When Ru3Mo3Al2 in R32 is calculated with PET-OMAD-S (machine-learned potential), the stiffness matrix element C44 is 112.6 GPa, the ν_H is 0.318, the longitudinal sound velocity v_l (polycrystalline) is 6.220 km s⁻¹, the polycrystalline transverse sound velocity is 3.212 km s⁻¹ and the Debye temperature derived from elastic moduli is 441.0 K.

When Pd3InSnSe2 in R-3m is calculated with PET-OMat-S (machine-learned potential), the stiffness matrix element C44 is 26.93 GPa, the ν_H is 0.332, the longitudinal sound velocity v_l (polycrystalline) is 3.570 km s⁻¹, the polycrystalline transverse sound velocity is 1.790 km s⁻¹ and the Debye temperature derived from elastic moduli is 218.2 K.

We ran MACE-MPA-0 (machine-learned potential) on Zr2NbAuN in P4/mmm and found that its stiffness matrix element C44 is 55.82 GPa, its ν_H is 0.326, its longitudinal sound velocity v_l (polycrystalline) is 5.065 km s⁻¹, its polycrystalline transverse sound velocity is 2.575 km s⁻¹ and its Debye temperature derived from elastic moduli is 335.9 K.

We ran PBEsol on Cd4SSeTe2 in P3m1 and found that its stiffness matrix element C44 is 12.01 GPa, its ν_H is 0.364, its longitudinal sound velocity v_l (polycrystalline) is 3.410 km s⁻¹, its polycrystalline transverse sound velocity is 1.578 km s⁻¹ and its Debye temperature derived from elastic moduli is 170.1 K.

When Sr3PBr3 in Pm-3m is calculated with LDA, the stiffness matrix element C44 is 12.55 GPa, the ν_H is 0.276, the longitudinal sound velocity v_l (polycrystalline) is 4.199 km s⁻¹, the polycrystalline transverse sound velocity is 2.337 km s⁻¹ and the Debye temperature derived from elastic moduli is 246.0 K.

We ran HSE06 on Rh3Ga in Pm-3m and found that its stiffness matrix element C44 is 111.3 GPa and its ν_H is 0.371.

When Mg2NbRh4In in P4/mmm is calculated with PBEsol, the stiffness matrix element C44 is 93.64 GPa, the ν_H is 0.319, the longitudinal sound velocity v_l (polycrystalline) is 5.413 km s⁻¹, the polycrystalline transverse sound velocity is 2.788 km s⁻¹ and the Debye temperature derived from elastic moduli is 375.3 K.

We ran PET-MAD-S 1.6+D3(BJ) (machine-learned potential) on RbCaH2F in P4/mmm and found that its stiffness matrix element C44 is 21.66 GPa, its ν_H is 0.182, its longitudinal sound velocity v_l (polycrystalline) is 4.969 km s⁻¹, its polycrystalline transverse sound velocity is 3.097 km s⁻¹ and its Debye temperature derived from elastic moduli is 389.9 K.

When ordered Ga0.625In0.375Sb in P3m1 is calculated with MACE-MPA-0 (machine-learned potential), the stiffness matrix element C44 is 20.28 GPa, the ν_H is 0.287, the hardness (Vickers, empirical estimate) is 3.413 GPa, the longitudinal sound velocity v_l (polycrystalline) is 3.743 km s⁻¹, the polycrystalline transverse sound velocity is 2.047 km s⁻¹ and the Debye temperature derived from elastic moduli is 213.9 K.

When In4P2AsSb in P-42m is calculated with PET-OMAD-S (machine-learned potential), the stiffness matrix element C44 is 32.96 GPa, the ν_H is 0.296, the hardness (Vickers, empirical estimate) is 3.861 GPa, the longitudinal sound velocity v_l (polycrystalline) is 4.091 km s⁻¹, the polycrystalline transverse sound velocity is 2.201 km s⁻¹ and the Debye temperature derived from elastic moduli is 240.3 K.

We ran LDA on AgIn3P2Te2 in P-4m2 and found that its stiffness matrix element C44 is 26.94 GPa, its ν_H is 0.340, its longitudinal sound velocity v_l (polycrystalline) is 3.930 km s⁻¹, its polycrystalline transverse sound velocity is 1.934 km s⁻¹ and its Debye temperature derived from elastic moduli is 212.3 K.

When GdZnAsO in R-3m is calculated with SevenNet-0 (machine-learned potential), the stiffness matrix element C44 is 20.24 GPa, the ν_H is 0.342, the longitudinal sound velocity v_l (polycrystalline) is 4.047 km s⁻¹, the polycrystalline transverse sound velocity is 1.984 km s⁻¹ and the Debye temperature derived from elastic moduli is 252.2 K.

We ran PET-OMat-S (machine-learned potential) on Cd3HgZn2Te6 in P3m1 and found that its stiffness matrix element C44 is 13.28 GPa, its ν_H is 0.319, its longitudinal sound velocity v_l (polycrystalline) is 3.108 km s⁻¹, its polycrystalline transverse sound velocity is 1.603 km s⁻¹ and its Debye temperature derived from elastic moduli is 164.7 K.

We ran PET-OMAD-S (machine-learned potential) on Mo3Ru5 in P-6m2 and found that its stiffness matrix element C44 is 106.4 GPa, its ν_H is 0.337, its longitudinal sound velocity v_l (polycrystalline) is 6.135 km s⁻¹, its polycrystalline transverse sound velocity is 3.043 km s⁻¹ and its Debye temperature derived from elastic moduli is 421.3 K.

We ran PET-OMAD-S (machine-learned potential) on ZrNbCu2Si4 in P4mm and found that its stiffness matrix element C44 is 112.8 GPa, its ν_H is 0.243, its longitudinal sound velocity v_l (polycrystalline) is 6.524 km s⁻¹, its polycrystalline transverse sound velocity is 3.803 km s⁻¹ and its Debye temperature derived from elastic moduli is 515.8 K.

When Ru3Ni2Al5 in P4/mmm is calculated with MACE-MPA-0 (machine-learned potential), the stiffness matrix element C44 is 106.8 GPa, the ν_H is 0.262, the longitudinal sound velocity v_l (polycrystalline) is 6.711 km s⁻¹, the polycrystalline transverse sound velocity is 3.812 km s⁻¹ and the Debye temperature derived from elastic moduli is 536.1 K.

We ran PET-MAD-S 1.6 (machine-learned potential) on ZrTiGe2Sb2 in P4mm and found that its stiffness matrix element C44 is 79.20 GPa, its ν_H is 0.183, its longitudinal sound velocity v_l (polycrystalline) is 5.022 km s⁻¹, its polycrystalline transverse sound velocity is 3.127 km s⁻¹ and its Debye temperature derived from elastic moduli is 377.7 K.

We ran SevenNet-0 (machine-learned potential) on Y2ZrInN in P4/mmm and found that its stiffness matrix element C44 is 28.71 GPa, its ν_H is 0.320, its longitudinal sound velocity v_l (polycrystalline) is 4.747 km s⁻¹, its polycrystalline transverse sound velocity is 2.441 km s⁻¹ and its Debye temperature derived from elastic moduli is 294.6 K.

We ran PET-OMat-S (machine-learned potential) on Fe2Co2PtNi in P4/mmm and found that its stiffness matrix element C44 is 107.3 GPa and its ν_H is 0.370.

We ran MACE-MPA-0 (machine-learned potential) on SnSi6C2Ge5 in R3m and found that its stiffness matrix element C44 is 32.45 GPa, its ν_H is 0.309, its hardness (Vickers, empirical estimate) is 5.461 GPa, its longitudinal sound velocity v_l (polycrystalline) is 5.630 km s⁻¹, its polycrystalline transverse sound velocity is 2.958 km s⁻¹ and its Debye temperature derived from elastic moduli is 366.8 K.

When TiNiP in P63/mmc is calculated with PET-OMat-S (machine-learned potential), the stiffness matrix element C44 is 81.89 GPa, the ν_H is 0.308, the longitudinal sound velocity v_l (polycrystalline) is 6.891 km s⁻¹, the polycrystalline transverse sound velocity is 3.630 km s⁻¹ and the Debye temperature derived from elastic moduli is 510.1 K.

When Na2AuBr in Fm-3m is calculated with r2SCAN, the stiffness matrix element C44 is 3.32 GPa, the ν_H is 0.340, the longitudinal sound velocity v_l (polycrystalline) is 2.551 km s⁻¹, the polycrystalline transverse sound velocity is 1.255 km s⁻¹ and the Debye temperature derived from elastic moduli is 144.7 K.

We ran PBEsol on HfNb3 in Fm-3m and found that its stiffness matrix element C44 is 24.51 GPa, its isotropically averaged Drude plasma energy is 7.880 eV, its direction-averaged resistivity scaling figure of merit (ρ_0λ) is 4.224 10⁻¹⁶ Ω m², its ν_H is 0.413, its longitudinal sound velocity v_l (polycrystalline) is 4.378 km s⁻¹ and its polycrystalline transverse sound velocity is 1.686 km s⁻¹.

We ran SevenNet-l3i5 (machine-learned potential) on MoIrNiZn in I-4m2 and found that its stiffness matrix element C44 is 89.06 GPa and its ν_H is 0.372.

We ran PET-OMat-S (machine-learned potential) on FeGa2Al6 in P-62m and found that its stiffness matrix element C44 is 21.93 GPa, its ν_H is 0.335, its longitudinal sound velocity v_l (polycrystalline) is 5.441 km s⁻¹, its polycrystalline transverse sound velocity is 2.713 km s⁻¹ and its Debye temperature derived from elastic moduli is 360.1 K.

When Hg4S2SeTe in R3m is calculated with PET-MAD-S 1.6 (machine-learned potential), the stiffness matrix element C44 is 10.75 GPa, the ν_H is 0.369, the longitudinal sound velocity v_l (polycrystalline) is 2.886 km s⁻¹, the polycrystalline transverse sound velocity is 1.313 km s⁻¹ and the Debye temperature derived from elastic moduli is 143.1 K.

We ran PET-OMAD-S (machine-learned potential) on Li2AlInSe4 in I-4 and found that its stiffness matrix element C44 is 21.65 GPa, its ν_H is 0.317, its longitudinal sound velocity v_l (polycrystalline) is 3.704 km s⁻¹, its polycrystalline transverse sound velocity is 1.917 km s⁻¹ and its Debye temperature derived from elastic moduli is 220.5 K.

We ran PET-OMat-S (machine-learned potential) on Y3Fe2Mg in P4/mmm and found that its stiffness matrix element C44 is 24.23 GPa, its ν_H is 0.266, its longitudinal sound velocity v_l (polycrystalline) is 3.878 km s⁻¹, its polycrystalline transverse sound velocity is 2.190 km s⁻¹ and its Debye temperature derived from elastic moduli is 259.6 K.

When Ti3GeN2 in P63/mmc is calculated with PET-MAD-S 1.6 (machine-learned potential), the stiffness matrix element C44 is 137.0 GPa, the ν_H is 0.250, the longitudinal sound velocity v_l (polycrystalline) is 7.584 km s⁻¹, the polycrystalline transverse sound velocity is 4.379 km s⁻¹ and the Debye temperature derived from elastic moduli is 638.5 K.

We ran PET-OMat-S (machine-learned potential) on Ba2PBr in R-3m and found that its stiffness matrix element C44 is 14.06 GPa, its ν_H is 0.255, its longitudinal sound velocity v_l (polycrystalline) is 3.268 km s⁻¹, its polycrystalline transverse sound velocity is 1.874 km s⁻¹ and its Debye temperature derived from elastic moduli is 183.7 K.

When YPdAs in F-43m is calculated with LDA, the stiffness matrix element C44 is 50.28 GPa, the ν_H is 0.330, the longitudinal sound velocity v_l (polycrystalline) is 4.835 km s⁻¹, the polycrystalline transverse sound velocity is 2.435 km s⁻¹ and the Debye temperature derived from elastic moduli is 297.6 K.

In the lab, MgO (Fm-3m) shows a Poisson's ratio of 0.18 (295 K, Voigt-Reuss-Hill average of measured elastic constants). When MgO in P42/mnm is calculated with PET-OMAD-S (machine-learned potential), the stiffness matrix element C44 is 45.21 GPa and the ν_H is 0.358.